Computed values

With WC, we obtain for B1 ZrN a near-Fermi-level density of states (DOS, window half-width ≈ 0.2 eV) of 0.325 states/eV per atom and an average band velocity magnitude at EF of 10.39 10⁵ m/s.
With DFT-PBE, we obtain for W5Mo2 (space group Fmmm) (+2.25% biaxial strain in the (100) plane) a near-Fermi-level density of states (DOS, window half-width ≈ 0.2 eV) of 0.520 states/eV per atom, an E_strained − E_unstrained of 28.33 meV/atom and an avg. in-plane stress (+ = tension) of 12.02 GPa.
Calculations on In2NP (space group P3m1, no. 156) with r2SCAN+D4 yield a near-Fermi-level density of states (DOS, window half-width ≈ 0.2 eV) of 0.100 states/eV per atom.
With WC, we obtain for ScNbTe3 (space group R-3) a near-Fermi-level density of states (DOS, window half-width ≈ 0.2 eV) of 0.640 states/eV per atom.
Calculations on TaVWN3 (space group Amm2) (+2.4% uniaxial strain along [001]) with DFT-PBEsol yield a near-Fermi-level density of states (DOS, window half-width ≈ 0.2 eV) of 0.416 states/eV per atom, an E_strained − E_unstrained of 9.859 meV/atom and a uniaxial stress (tension positive) of 13.49 GPa.
With optB86b-vdW, we obtain for Zn2NiPd (space group Pmmm, no. 47) (+3.6% [100]/[001] shear strain) a near-Fermi-level density of states (DOS, window half-width ≈ 0.2 eV) of 0.273 states/eV per atom, an average band velocity magnitude at EF of 8.051 10⁵ m/s, an E_strained − E_unstrained of 2.723 meV/atom and a stress in shear of 1.998 GPa.
With PBE+D3(BJ), we obtain for Sn2TiSe6 (space group C2/m, no. 12) a near-Fermi-level density of states (DOS, window half-width ≈ 0.2 eV) of 0.295 states/eV per atom.
Calculations on YbAu2In (space group Fm-3m) (+1.5% biaxial strain in the (111) plane) with LDA (VWN) yield a near-Fermi-level density of states (DOS, window half-width ≈ 0.2 eV) of 1.176 states/eV per atom and an average band velocity magnitude at EF of 3.346 10⁵ m/s.
With DFT-r2SCAN, we obtain for LiPbTiH6 (space group F-43m) a near-Fermi-level density of states (DOS, window half-width ≈ 0.2 eV) of 0.386 states/eV per atom and a largest local spin magnetic moment μ_spin of 0.558 μB.
With WC, we obtain for NiPd (space group R-3m) a near-Fermi-level density of states (DOS, window half-width ≈ 0.2 eV) of 1.652 states/eV per atom, an average band velocity magnitude at EF of 2.829 10⁵ m/s, a spin polarisation near the Fermi level of -77.20 % and a largest local spin magnetic moment μ_spin of 0.849 μB.
Calculations on a sheet of Nb2S3Se with DFT-r2SCAN yield a near-Fermi-level density of states (DOS, window half-width ≈ 0.2 eV) of 0.702 states/eV per atom.
Calculations on θ-TaN (uniaxially strained by +3.6% along [0001], zero transverse strain) with DFT-PBE yield a near-Fermi-level density of states (DOS, window half-width ≈ 0.2 eV) of 0.034 states/eV per atom, an E_strained − E_unstrained of 33.08 meV/atom and a uniaxial stress (tension positive) of 25.97 GPa.
Calculations on MoVN2 (space group P4/mmm) with PW91 (remark: doubtful) yield a near-Fermi-level density of states (DOS, window half-width ≈ 0.2 eV) of 0.767 states/eV per atom.
Calculations on TaMoN2 (space group P4/mmm, no. 123) with r2SCAN+rVV10 (remark: doubtful) yield a near-Fermi-level density of states (DOS, window half-width ≈ 0.2 eV) of 0.530 states/eV per atom.
With DFT-r2SCAN, we obtain for alpha-MnAs (space group P6_3/mmc, no. 194) a near-Fermi-level density of states (DOS, window half-width ≈ 0.2 eV) of 0.450 states/eV per atom, an average band velocity magnitude at EF of 5.452 10⁵ m/s, a spin polarisation near the Fermi level of 9.29 % and a largest local spin magnetic moment μ_spin of 3.467 μB. Measurements on MnAs (P63/mmc) find an ordered moment of 3.3 μB (for Mn, 4 K, neutron diffraction).
With DFT-PBE, we obtain for Ru3Ta (space group Pm-3m, no. 221) a near-Fermi-level density of states (DOS, window half-width ≈ 0.2 eV) of 1.147 states/eV per atom, an average band velocity magnitude at EF of 4.702 10⁵ m/s, a Hill shear modulus of 131.9 GPa, an aggregate Young's modulus Y (VRH) of 342.9 GPa, a stiffness matrix element C11 of 400.8 GPa and a stiffness matrix element C12 of 228.6 GPa.
Calculations on Ni2CaSi2 (space group I4/mmm, no. 139) (at p = 6 GPa) with DFT (LDA) yield a near-Fermi-level density of states (DOS, window half-width ≈ 0.2 eV) of 0.561 states/eV per atom.
With optB86b-vdW, we obtain for ordered HfS0.5SeTe0.5 (space group P3m1, no. 156) (at p = 0.5 GPa) a near-Fermi-level density of states (DOS, window half-width ≈ 0.2 eV) of 0.201 states/eV per atom.
Calculations on Al3Pt2 (space group P-3m1, no. 164) with DFT-PBE yield a near-Fermi-level density of states (DOS, window half-width ≈ 0.2 eV) of 0.172 states/eV per atom.
With DFT-PBE, we obtain for Al4NiPt3 (space group R3, no. 146) (-1.5% axial strain in the [11-20] direction) (remark: doubtful) a near-Fermi-level density of states (DOS, window half-width ≈ 0.2 eV) of 0.204 states/eV per atom.
With DFT-PBEsol, we obtain for Zn2Ca (space group Imma, no. 74) (at p = 2 GPa) a near-Fermi-level density of states (DOS, window half-width ≈ 0.2 eV) of 0.510 states/eV per atom and a Tm of 1086 K. When Zn2Ca (Imma) at ambient pressure is measured, the melting point is 690 °C.
With DFT-PBEsol, we obtain for NbTiGe2Si2 (space group C2, no. 5) (under biaxial strain of +1.6% in the (100) plane) a near-Fermi-level density of states (DOS, window half-width ≈ 0.2 eV) of 0.315 states/eV per atom.
Calculations on Sn4Ni3Co (space group R3, no. 146) with MS2 yield a near-Fermi-level density of states (DOS, window half-width ≈ 0.2 eV) of 0.509 states/eV per atom.
Calculations on NbZr2CN2 (space group P3m1) with DFT-r2SCAN yield a near-Fermi-level density of states (DOS, window half-width ≈ 0.2 eV) of 0.319 states/eV per atom.
With rev-vdW-DF2, we obtain for HfWTe4 (space group P3m1, no. 156) (at p = 4 GPa) a near-Fermi-level density of states (DOS, window half-width ≈ 0.2 eV) of 0.365 states/eV per atom.
With DFT-PBEsol, we obtain for rock-salt VN (space group Fm-3m) a near-Fermi-level density of states (DOS, window half-width ≈ 0.2 eV) of 0.807 states/eV per atom.
Calculations on SrCo2As2 (space group I4/mmm) with DFT-r2SCAN yield a near-Fermi-level density of states (DOS, window half-width ≈ 0.2 eV) of 0.557 states/eV per atom, a spin polarisation near the Fermi level of 21.48 % and a largest local spin magnetic moment μ_spin of 0.628 μB.
With DFT-PBEsol, we obtain for Sr2Pt2Cd (space group Immm) a near-Fermi-level density of states (DOS, window half-width ≈ 0.2 eV) of 0.441 states/eV per atom.
With RPBE, we obtain for ordered LaW0.5Mo0.5N3 (space group Pmm2, no. 25) a near-Fermi-level density of states (DOS, window half-width ≈ 0.2 eV) of 0.088 states/eV per atom.
Calculations on WTaHf (space group Imma, no. 74) with DFT (LDA) yield a near-Fermi-level density of states (DOS, window half-width ≈ 0.2 eV) of 1.056 states/eV per atom.
With DFT-PBEsol, we obtain for Sn4Pd (space group Ccce, no. 68) (remark: doubtful) a near-Fermi-level density of states (DOS, window half-width ≈ 0.2 eV) of 0.329 states/eV per atom.
Calculations on Cu3NiAs2 (space group P-4m2, no. 115) (in the PtCu3As2 lattice) with WC yield a near-Fermi-level density of states (DOS, window half-width ≈ 0.2 eV) of 0.453 states/eV per atom.